We ran PET-OMAD-S (machine-learned potential) on Cu₄Ge₂Se₃S₃ (No. 25) (superlattice period 2 + 2) and found that its atomic volume is 19.5 A^3/atom. We ran PET-OMat-S (machine-learned potential) on LaYNi₂Au (No. 38) (superlattice period 1 + 1) and found that its atomic volume is 20.5 A^3/atom. We ran DFT (LDA) on CeCuSi (P63/mmc) and found that its maximum local spin moment is 0.524 μB. Experimentally, it has an ordered moment of 1.25 μB (polycrystal, for Ce, 2.5 K, neutron powder diffraction). When In2NbVO8 (Amm2) (1 + 1 superlattice) is calculated with DFT-r2SCAN, the average distance from Nb to its 4 nearest neighbors is 1.848 Å. We ran r2SCAN+D3(BJ) on a freestanding sheet of Ga₂TeSe (2L, θ = 0°, Se-over-hollow registry) (remark: doubtful) and found that its electron affinity χ is 3.66 eV. We ran mBEEF on ScAlTe2 (P-6m2) (2 + 2 superlattice) and found that its atomic volume is 26.3 A^3/atom. We ran DFT-PBEsol on FeCoNi2 (P4/mmm) and found that its ΔH_f is -0.06 eV atom⁻¹. When a freestanding sheet of Po₂Bi₂S is calculated with HSE06+D3, the electron affinity χ is 4.17 eV.